Computed values

Within DFT (PBE), a sheet of HfPtSe4 is found to have a CBM depth below vacuum of 4.56 eV.
the cristobalite-type GeO$_{2}$(001) surface in P4$_{1}$2$_{1}$2, No. 92 (9.0 Å thick film) was studied in DFT (PBEsol), where its CBM depth below vacuum equals 5.92 eV.
Within r2SCAN meta-GGA, the Ga$_{2}$NP(11$\bar{2}$0) surface in R3m, No. 160 (3.5 Å thick film) is found to have a CBM depth below vacuum of 3.18 eV.
A 2D sheet of PtTeSe was studied in DFT-LDA (remark: doubtful), where its CBM depth below vacuum equals 4.09 eV.
Within HSE06 hybrid DFT, a 2D sheet of AlGaO$_{3}$ in R3m, No. 160 (1 layer thick) (remark: doubtful) is found to have a CBM depth below vacuum of 6.58 eV.
the KI(110) surface in Pm$\bar{3}$m, No. 221 (9.2 Å thick film) was studied in r2SCAN+D4, where its CBM depth below vacuum equals 1.54 eV. In experiments on KI (Fm-3m), the electron affinity is 1.2 eV.
A sheet of beta-GaS in P63/mmc (4 layers) was studied in r2SCAN meta-GGA, where its CBM depth below vacuum equals 3.94 eV.
Within DFT (PBE), a sheet of alpha-GeSe in Pnma (1 layer) is found to have a CBM depth below vacuum of 3.35 eV. Experimentally, GeSe (Pnma) has an electron affinity of 4.27 eV (ionisation energy less the band gap).
The (100) surface of In3GaTe4 in I-42m (12.4 Å film) was studied in DFT (PBEsol), where its CBM depth below vacuum equals 4.62 eV.
The (11-20) surface of LaYSb2 in R-3m (4.5 Å film) was studied in DFT (PBE), where its CBM depth below vacuum equals 3.47 eV.
the ordered Cs$_{0.5}$Rb$_{0.5}$H(11$\bar{2}$0) surface in R$\bar{3}$m, No. 166 (8.6 Å thick film) was studied in DFT (PBEsol), where its CBM depth below vacuum equals 0.86 eV.
Within revPBE+D3, the (110) surface of rock-salt BaS in Fm-3m (11.2 Å film) is found to have a CBM depth below vacuum of 1.22 eV. In experiments on BaS (cubic, Fm-3m), the electron affinity is 0.84 eV (800 K).
Within r2SCAN meta-GGA, the pyrite-type RuTe$_{2}$(001) surface (9.6 Å thick film) is found to have a CBM depth below vacuum of 4.29 eV.
Within DFT-LDA, a thin film exposing the (100) face of HfO$_{2}$ (thickness ~9 Å, Sn replacing the outermost Hf atoms) is found to have a CBM depth below vacuum of 5.25 eV.
Within r2SCAN+rVV10, the ordered K$_{0.5}$Rb$_{0.5}$Au(110) surface in Fm$\bar{3}$m, No. 225 (14.5 Å thick film) is found to have a CBM depth below vacuum of 2.83 eV.
the zincblende AlP(110) surface in F$\bar{4}$3m, No. 216 (17.4 Å thick film) was studied in DFT (PBEsol), where its CBM depth below vacuum equals 4.68 eV.
Within PBE+D3(BJ), a 2D sheet of HfSSe in P6$_{3}$mc, No. 186 (2-layer-thick film) (remark: doubtful) is found to have a CBM depth below vacuum of 5.64 eV.
The (11-20) surface of BaCaGa4P4 in P-3m1 (7.9 Å film) was studied in r2SCAN meta-GGA, where its CBM depth below vacuum equals 3.08 eV.
the Al$_{6}$P$_{2}$As$_{3}$Sb(010) surface in Cm, No. 8 (18.2 Å thick film) was studied in PW91, where its CBM depth below vacuum equals 3.72 eV.
the ordered Ge$_{0.5}$Si$_{0.5}$O$_{2}$(001) surface in P2$_{1}$/c, No. 14 (9.3 Å thick film) was studied in DFT (PBEsol), where its CBM depth below vacuum equals 4.59 eV.
A 2D sheet of ordered InI$_{0.625}$Cl$_{0.375}$ was studied in vdW-DF-cx (remark: doubtful), where its CBM depth below vacuum equals 2.91 eV.
the ZnHgCdTe$_{3}$(010) surface in Imm2, No. 44 (9.2 Å thick film) was studied in DFT (PBE), where its CBM depth below vacuum equals 4.05 eV.
A sheet of MoSeTe in P63mc (4 layers) was studied in DFT-LDA (remark: doubtful), where its CBM depth below vacuum equals 5.49 eV.
The (110) surface of RbAu in Pm-3m (17.8 Å film) was studied in TPSS, where its CBM depth below vacuum equals 2.64 eV.